DFT (PBEsol) predicts that CdTe [Pbca, orthorhombic] has a cell volume per atom of 36.1 A^3/atom. In experiments on CdTe (F-43m), the volume is 34.01 Å³/atom (diffraction).
DFT-LDA predicts that ZrSiS<sub>4</sub> [P2/m, monoclinic] has a cell volume per atom of 19.0 A^3/atom.
MACE-MPA-0 (machine-learned potential) predicts that AgInTe<sub>4</sub> [P-1, triclinic] has a cell volume per atom of 31.2 A^3/atom.
DFT (r2SCAN) predicts that Zn<sub>3</sub>Hg<sub>4</sub>STe<sub>6</sub> [Cm, monoclinic] has a cell volume per atom of 30.8 A^3/atom.
DFT (PBEsol) gives MgSnGeO<sub>3</sub> [Cm, monoclinic] a cell volume per atom of 15.7 A^3/atom.
DFT (PBEsol) gives Nb<sub>3</sub>As<sub>2</sub>P [Imm2, orthorhombic] a cell volume per atom of 16.6 A^3/atom.
DFT (r2SCAN) gives Zr<sub>2</sub>NbVO<sub>8</sub>F<sub>2</sub> [Cm, monoclinic] a cell volume per atom of 14.2 A^3/atom.
N12 gives Na<sub>2</sub>AgI<sub>2</sub>Cl [Immm, orthorhombic] a cell volume per atom of 28.7 A^3/atom.